Simulation summary

formula; symmetry; system; theory; atomic volume [Å³ per atom]; measured
Hf₃NbCN₃; Amm2, No. 38; -; GGA-PBEsol; 11.4; -
MoCoRh5Pb; Pmmm; -; PET-OMat-S (machine-learned potential); 14.9; -
BaMgIn₃; I4̄m2, No. 119; -; r2SCAN meta-GGA; 29.5; -
Rb₃Sc₂AlSb₃H₃; R3, No. 146; -; WC; 28.8; -
CaNi₃ZnAl; P2/m, No. 10; -; HISS; 14.8; -
Al₄PAs₂Sb; I4̄, No. 82; -; TM; 23.4; -
Cd₃Zn₂Se₃STe; Cm, No. 8; -; Stillinger-Weber (force field); 26.1; -
Pd₃In; Pm3̄m, No. 221; -; AM05; 15.7; -
Pb3HgSTe3; R3m; -; r2SCAN meta-GGA; 31.0; -
IrGe; R-3m; -; GGA-PBEsol; 16.5; IrGe (Pnma): volume 15.37 Å³/atom (diffraction)
CrB-type YSi; Cmcm, No. 63; -1.6% uniaxial strain along [100]; HSE06 hybrid DFT; 21.4; -
W₃Ta; P4/mmm, No. 123; -; GGA-PBEsol; 16.1; -
SrYSi₄; I4̄m2, No. 119; -; WC; 20.6; -
berndtite (SnS₂); P3̄m1, No. 164; -3% uniaxial strain along [1-100]; optPBE-vdW; 23.9; -
ordered SrS₀.₅Se₀.₅; P4/mmm, No. 123; -; DFT-LDA; 27.3; -
HfZrRu₂Sb₂; P4̄m2, No. 115; -1.2% uniaxial strain along [110]; rVV10; 21.6; -
La₂Ni₂O₃N; Fmmm, No. 69; -; GGA-PBEsol; 12.7; -
Cu₂InAlS₄; I4̄2m, No. 121; -4.5% uniaxial strain along [001]; AM05; 19.2; -
Al₂O₃; R3m, No. 160; +3% biaxial strain in the (0001) plane; r2SCAN meta-GGA; 9.4; unstrained Al2O3 (R-3c): volume 8.48 Å³/atom (diffraction)
ordered W₀.₅Mo₀.₅Ge₂; C2/m, No. 12; -; SevenNet-0 (machine-learned potential); 15.5; -
Ga2AsSb; P3m1; at 4 GPa; WC; 24.3; -
Bi₂Ir; Fm3̄m, No. 225; -; OFR2; 24.6; -
Ag₂CO₃; P2₁/m, No. 11; at 5 GPa; HSE06 hybrid DFT; 11.9; Ag2CO3 (P21/m) at ambient pressure: volume 12.57 Å³/atom (diffraction)
PbSn3Te4; Cmmm; -; r2SCAN meta-GGA; 33.0; -
In₂Ge₂O₇; C2/m, No. 12; at 12 GPa; HSE06 hybrid DFT; 12.0; In2Ge2O7 (C2/m) at ambient pressure: volume 12.54 Å³/atom (diffraction)
BaSrPBr; R3m, No. 160; -; vdW-DF2; 36.7; -
CdHg₃STe₃; Amm2, No. 38; -; GAM; 36.2; -
BeCu₂Cl₄; I4̄2m, No. 121; at 8 GPa; r²SCAN+rVV10; 16.6; -
MgYZn₂Pb; I4̄m2, No. 119; -; HSEsol; 21.2; -
Nb₂RuZn; P4/mmm, No. 123; -; GGA-PBEsol; 15.6; -
ordered CdS₀.₅Te₀.₅; Pmn2₁, No. 31; at 1 GPa; r²SCAN+D3(BJ)+SOC; 28.8; -
Zr₃O; R3̄c, No. 167; -; rev-vdW-DF2; 17.8; volume 17.83 Å³/atom (diffraction)